Computed values

ordered Zr0.5Ti0.5ZnCuIn [P-4m2] / DFT (PBEsol) / theoretical bandgap: 0.00 eV
barium cadmium oxide BaCdO2 [P3121] / HSE06 hybrid DFT / volume per atom: 19.6 Å³/atom [measured: BaCdO2 (Pnma): volume = 16.86 Å³/atom (diffraction)]
ordered LaInSi1.5Ge0.5 [P3m1] / DFT (PBEsol) / longitudinal sound speed in the polycrystalline material: 4.325 km s⁻¹ / transverse elastic wave velocity in the polycrystal: 2.279 km s⁻¹ / θD from the mean sound velocity: 265.6 K
Cs2TeCl2Br4 [I4/mmm] / DFT (PBEsol) / ΔEf: -1.30 eV atom⁻¹
Mg3Pd2Ag3 [P-62m] / r2SCAN meta-GGA / unit-cell edge length a: 7.294 Å / lattice constant c: 2.977 Å / crystal density: 7.378 g/cm³ / mean nearest-neighbour (NN) spacing: 2.750 Å
InH3 (indium(III) hydride) [Immm] / DFT-LDA / ΔEf: 0.29 eV atom⁻¹
La-Ti-Pd-Rh compound LaTi2PdRh [I4mm] / MACE-MPA-0 (machine-learned potential) / bulk modulus: 104 GPa
FeCu2Sn4 [I4/mmm] / DFT (PBEsol) / volume per atom: 18.4 Å³/atom